Simulation summary

| formula | space group | system | theory | mean atomic volume [Å3/atom] | expt. |
|---|---|---|---|---|---|
| B3NP2 | P3m1 | -0.75% uniaxial strain along [11-20] | GFN1-xTB (tight binding) | 10.0 | - |
| Co2NiSi6 | P-3m1 | - | DFT (LDA) | 12.4 | - |
| pyrite-type RuSe₂ | - | - | PBE+rVV10L | 17.8 | volume 17.42 Å³/atom (diffraction) |
| trigonal O₈Si₃Sn | P3, No. 143 | +1.5% equibiaxial strain in (0001) | rigid-ion Morse (force field) | 18.9 | - |